ordered Hf0.25Ti0.75O2 (P2, no. 3), +1.5% biaxial strain in the (001) plane by PET-OMAD-S (machine-learned potential) -> volume 11 Å³/atom
ordered Sn0.5Si0.5O2 (Cmmm, no. 65) by r2SCAN (remark: doubtful: it includes the strain energy of another functional's geometry) -> energy of formation -2.2 eV/atom
AlNiTiCo (Pmmm, no. 47) by EAM (force field) -> volume 14 Å³/atom
ordered Ta0.6Nb0.4C (I4/mmm, no. 139) by PET-MAD-S 1.6 (machine-learned potential) -> volume 11 Å³/atom
cadmium dibromide (CdBr2), atomically thin sheet by HSE06 -> ionization energy 8.1 eV
ScYAl2N4 (P-42m) by PET-OMAD-S+D3(BJ) (machine-learned potential) -> lowest optical phonon at the zone centre (negative if imaginary) 132.8 cm⁻¹
ordered In0.5Al0.5P0.5Sb0.5 (Pmm2, no. 25), +2% biaxial strain in the (001) plane by PBE (remark: without LO-TO splitting) -> top optical phonon 334 cm-1
ordered Sn0.125Ge0.875 (P-43m, no. 215) by PBE (remark: without LO-TO splitting) -> top optical phonon 257 cm-1; vs experiment: Sn0.125Ge0.875 (alloy, diamond cubic, biaxially strained, Fd-3m): highest zone-centre phonon = 291.1 cm⁻¹ (film, 300 K, Raman spectroscopy)
Ni6PtPd (P4/mmm, no. 123) by LDA -> net moment 0.6 μB/atom
ordered Mg0.75Zn0.25O (R-3m, no. 166), -3% biaxial strain in the (0001) plane by rigid-ion Morse (force field) -> energy relative to the unstrained cell 20.38 meV/atom, mean in-plane stress, positive in tension -12.17 GPa
CuScSi (P-62m, no. 189) by SevenNet-0 (machine-learned potential) -> energy of formation -0.7 eV/atom
Ni3PdSi4 (Pm, no. 6), +1% uniaxial strain along [001] by PBEsol -> longest distance from Si to its first shell of neighbours 2.745 Å, mean transverse strain -0.340 %
MoWTaN3 (R3, no. 146), +4.5% biaxial strain in the (0001) plane by r2SCAN -> volume 11 Å³/atom
HfTaSi4 (F222) by PET-OMat-S (machine-learned potential) (remark: without LO-TO splitting) -> top optical phonon 390 cm-1
ZrCrCN (R3m, no. 160), -1.5% biaxial strain in the (0001) plane, other dimensions held by PBE (remark: not the ground state) -> theoretical band gap 0.0 eV
silicon ditelluride (SiTe2), atomically thin sheet by WC -> density of states within about 0.2 eV of the Fermi level 0.451 states/eV per atom
PdPt2TiSi4 (Pm, no. 6), -4.5% biaxial strain in the (001) plane by r2SCAN -> lattice constant a 5.304 Å, lattice constant b 3.364 Å, lattice constant c 6.513 Å, density 9.384 g/cm³, mean distance to the nearest neighbour 2.441 Å, shortest distance from Si to its first shell of neighbours 2.410 Å
Zr2N2S (P63/mmc, no. 194) by HSE06@PBE -> theoretical smallest direct gap 2.825 eV
GeSi2O6 (C222, no. 21) by PBEsol (remark: doubtful) -> hole mass (harmonic mean over directions) 3.040 m_e
Fe3AlB (Pm-3m) by PBEsol -> density of states within about 0.2 eV of the Fermi level 0.712 states/eV per atom, spin polarisation near the Fermi level -71.01 %, shear modulus (Hill average) 107.5 GPa, Young's modulus (Hill average) 274.9 GPa, elastic constant C11 449.1 GPa, elastic constant C12 86.59 GPa
Ni4Pt (R-3m, no. 166), +2% biaxial strain in the (0001) plane by PBE -> lattice constant a 2.666 Å, lattice constant c 30.42 Å, density 11.44 g/cm³, mean distance to the nearest neighbour 2.505 Å, shortest distance from Pt to its first shell of neighbours 2.659 Å, longest distance from Pt to its first shell of neighbours 2.666 Å
PbMgLi2 (P63/mmc, no. 194) by PBEsol -> density 4.603 g/cm³, mean distance to the nearest neighbour 2.836 Å, lattice constant a 4.862 Å, lattice constant c 8.648 Å, mean distance from the Li site to its 11 nearest neighbours 3.108 Å
Ni3Fe2Mn (P4/mmm, no. 123), +1% biaxial strain in the (001) plane by rSCAN -> density of states within about 0.2 eV of the Fermi level 0.538 states/eV per atom, spin polarisation near the Fermi level -43.71 %, largest spin moment on one atom 3.445 μB
PbMg4SiO8 (F-43m, no. 216) by PBE -> mean electronic relative permittivity 3.906, long-wavelength refractive index (mean over directions) 1.976, birefringence (extraordinary less ordinary index) 0.000